compound; space group; system; method; remark; result; observed
Fe3Ge; Fm-3m; +3% biaxial strain in the (110) plane, other dimensions held; DFT-PBEsol; -; "DOS near EF (about ±0.2 eV) 0.850 states/eV per atom; avg. Fermi velocity vF 2.936 10⁵ m/s; electron spin polarization in an energy window around EF -19.41 %; maximum local spin moment 2.588 μ_B; strain energy 29.48 meV/atom; average in-plane normal stress (+ tensile, − compressive) 12.27 GPa"; unstrained Fe3Ge (Pm-3m): ordered moment 2.2 μB (for Fe, by magnetisation measurements)
GaIrRuCa₂Si; Pmm2; -; DFT-PBEsol; without LO-TO splitting; highest Γ-point phonon frequency 362 cm⁻¹; -